W6MoSn [Pm-3]
functional: PBEsol
atomic volume: 16.2 Å^3/atom

HfZr2Se6 [P-31m]
functional: rVV10
atomic volume: 25.9 Å^3/atom

Ag2ZnSiO4 [Pc], +1% [001] uniaxial strain
functional: HSE12
atomic volume: 13.1 Å^3/atom
experiment: unstrained Ag2ZnSiO4 (Pc): volume = 12.98 Å³/atom (diffraction)

Hf2NbCN2 [Imm2]
functional: PBEsol
atomic volume: 11.4 Å^3/atom

In2GaP2As [P3m1]
functional: PET-OMAD-S (machine-learned potential)
atomic volume: 24.5 Å^3/atom

Ga2Al4N3As3 [Cm], +1.6% uniaxial strain along [100]
functional: HSE06
remark: doubtful: this method may have relaxed the cell to another structure than the given one
atomic volume: 16.5 Å^3/atom

Ca2In2Se5 [P-3m1]
functional: optPBE-vdW
atomic volume: 29.8 Å^3/atom

NiAsTe [P3m1]
functional: rVV10
atomic volume: 21.0 Å^3/atom